DFT results

Within r2SCAN, La4NiO7 [C2/m] is found to have a largest local spin magnetic moment μ_spin of 1.540 μ_B.
Within GW (G0W0 from PBE), BaSrTi2O6 [Amm2] is found to have a calculated minimum direct band gap of 3.533 eV. Experimentally, BaSrTi2O6 (alloy, Pm-3m) has a smallest direct gap of 3.96 eV (film, optical transmittance).
AlYO3 [P3m1] was studied in SevenNet-l3i5 (machine-learned potential) (remark: without LO-TO splitting), where its ω_max(Γ) equals 743 cm-1.
Within PET-OMAD-S (machine-learned potential), HgZn3Te4 [P3m1] is found to have an elastic constant C44 of 16.00 GPa, a VRH Poisson's ratio of 0.322, a longitudinal acoustic velocity (polycrystalline average) of 3.325 km/s, a polycrystalline shear wave velocity of 1.704 km/s and a θ_D^el of 183.7 K.
Zr2Ti3N5 [I4/mmm] (+1.5% (001) biaxial strain, out-of-plane dimension fixed) was studied in PBE, where its density of states within about 0.2 eV of the Fermi energy equals 0.457 states/eV per atom, its E_strain equals 9.586 meV per atom and its direction-averaged in-plane stress σ_ip (positive for tension) equals 8.876 GPa.
fcc titanium was studied in PBE+SOC, where its calculated band-gap energy equals 0.00 eV. Experiment gives Ti (P63/mmc) a band gap of 0 eV (a metal, no gap).
sellaite (magnesium fluoride) was studied in PBE, where its static dielectric constant ε_0 equals 5.4. When it is measured, the static permittivity is 5.5.
TaW2CN2 [P3m1] (P = 2 GPa) was studied in CHGNet 0.3.0 (machine-learned potential) (remark: doubtful: it relaxed to a cell whose proportions differ from the given one's by over 8%), where its cell volume per atom equals 12.5 Å3/atom.
Within PBEsol, α-cristobalite germanium dioxide [P4_12_12] (+2.4% (001) biaxial strain) is found to have a unit-cell parameter a of 5.100 Å, a c-axis length of 7.118 Å, a density of 3.754 g/cm^3, a ⟨d_NN⟩ of 1.752 Å, a distance from oxygen to the closest atom in its first coordination shell of 1.752 Å and a longest O bond length in the first coordination shell of 1.756 Å. Measurements on unstrained GeO2 (rutile structure, P42/mnm) find a density of 6.279 g/cm³ (298 K). Measurements on unstrained GeO2 (α-cristobalite type, P41212) find a = 4.99, c = 7.06 Å.
Within PBE0@PBE, a two-dimensional crystal of HfPtS2Se2 (isotropic in-plane strain of +0.8%) (remark: doubtful) is found to have a CBM depth below vacuum of 4.71 eV.
ZnSnO3 [R3c] was studied in PBE, where its density equals 6.558 g/cm^3, its ⟨d_NN⟩ equals 2.034 Å, its unit-cell parameter a equals 5.350 Å, its c-axis length equals 14.22 Å and its minimum distance from Sn to any other atom equals 2.074 Å. Experiment gives it a = 5.262, c = 14.003 Å (powder).
Al2PAs [Cm] was studied in PBE, where its density equals 2.998 g/cm^3, its ⟨d_NN⟩ equals 2.409 Å, its unit-cell parameter a equals 13.17 Å, its b equals 3.972 Å, its c-axis length equals 6.878 Å and its angle β between the conventional lattice vectors a and c equals 100.0 °.
PtAgCuCo [Pmmm] was studied in PBE, where its calculated band-gap energy equals 0.00 eV.
Within PW91, W3Nb [Cmmm] is found to have a density of states within about 0.2 eV of the Fermi energy of 0.410 states/eV per atom and a mean carrier speed at the Fermi energy of 7.304 10⁵ m/s.
Within PET-OMAD-S (machine-learned potential), B2 PtAl (-0.75% (001) biaxial strain) is found to have an E_strain of -0.302 meV per atom and a direction-averaged in-plane stress σ_ip (positive for tension) of 0.333 GPa.
Zn2SSe [P3m1] (+1.5% biaxial strain in the (0001) plane) was studied in PBEsol+D3(BJ)+SOC, where its calculated minimum direct band gap equals 1.262 eV.
Within PBEsol, a sheet of HfS3 (+1.6% biaxial strain in its plane) is found to have a calculated band-gap energy of 1.11 eV.
niobium phosphide (NbP) [Fm-3m] was studied in PBEsol, where its bulk modulus K equals 186 GPa. In experiments on NbP (I41md), the bulk modulus is 207 GPa (synchrotron XRD in a diamond anvil cell).
Within SevenNet-l3i5 (machine-learned potential), Ti2CN [R-3m] is found to have a cell volume per atom of 9.9 Å3/atom.
PtPdF8 [C2] was studied in PET-MAD-S 1.6 (machine-learned potential), where its bulk modulus K equals 36 GPa.
Within GFN1-xTB (tight binding), HfTi3O8 [C222] (remark: doubtful) is found to have a directionally averaged hole effective mass (harmonic mean) of 3.734 mₑ.
Within HSE06@PBE, NaBiSeTe [R3m] is found to have a calculated band-gap energy of 1.74 eV.
Ta3V8W [R3m] was studied in PET-OMat-S (machine-learned potential), where its elastic constant C44 equals 59.30 GPa.
Nb4N5 [I4/m] was studied in LDA, where its density of states within about 0.2 eV of the Fermi energy equals 0.217 states/eV per atom.